{"formula": "B4NAs3", "sg": "Amm2", "xc": "GFN1-xTB (tight binding)", "average volume per atom [Å3/atom]": 11.3}
{"formula": "Nb2TaMo3", "sg": "P4mm", "xc": "DFT-r2SCAN", "average volume per atom [Å3/atom]": 16.7}
{"formula": "CsCuTe", "sg": "P-6m2", "xc": "PET-OMat-S (machine-learned potential)", "average volume per atom [Å3/atom]": 34.3}
{"formula": "TiGa2Al", "sg": "I4/mmm", "xc": "DFT-PBEsol", "average volume per atom [Å3/atom]": 15.2}
{"formula": "Fe2Pd2Al", "sg": "R-3m", "xc": "HISS", "average volume per atom [Å3/atom]": 14.1}
{"formula": "LuRhAu2", "sg": "P4/mmm", "xc": "DFT-PBEsol", "average volume per atom [Å3/atom]": 17.1}
{"formula": "HfInSe", "sg": "P4/nmm", "xc": "DFT-HSE06", "average volume per atom [Å3/atom]": 21.3}
{"formula": "MgTe", "sg": "R3m", "case": "-0.5% isotropic strain within the (0001) plane", "xc": "PBEsol+D3(BJ)", "average volume per atom [Å3/atom]": 32.0, "experiment": "unstrained MgTe (P63mc): volume = 33.00 Å³/atom (diffraction)"}
{"formula": "Hg5STe4", "sg": "Imm2", "xc": "PET-OMAD-S (machine-learned potential)", "average volume per atom [Å3/atom]": 32.5}
{"formula": "Ba3Hg2Cd2As4", "sg": "P-3m1", "xc": "MACE-MPA-0 (machine-learned potential)", "average volume per atom [Å3/atom]": 30.1}
{"formula": "Zn2AlBiO6", "sg": "R3", "case": "-2% isotropic strain within the (11-20) plane", "xc": "DFT-r2SCAN", "average volume per atom [Å3/atom]": 10.6}
{"formula": "TaGeSi", "sg": "Cmmm", "xc": "DFT-PBEsol", "average volume per atom [Å3/atom]": 15.1}
{"formula": "SrCa3S4", "sg": "P4/mmm", "case": "ε_[110] = +0.75%, uniaxial", "xc": "PET-OMat-S (machine-learned potential)", "average volume per atom [Å3/atom]": 24.7}
{"formula": "Ge5S3Se2", "sg": "C2/m", "xc": "PET-OMAD-S (machine-learned potential)", "average volume per atom [Å3/atom]": 20.0}
{"formula": "In2AlGaP3As", "sg": "Cm", "case": "+0.5% biaxial strain in the (010) plane", "xc": "DFT-r2SCAN", "average volume per atom [Å3/atom]": 23.7}
{"formula": "Mg6AgZn", "sg": "I4/mmm", "xc": "mBEEF", "average volume per atom [Å3/atom]": 20.1}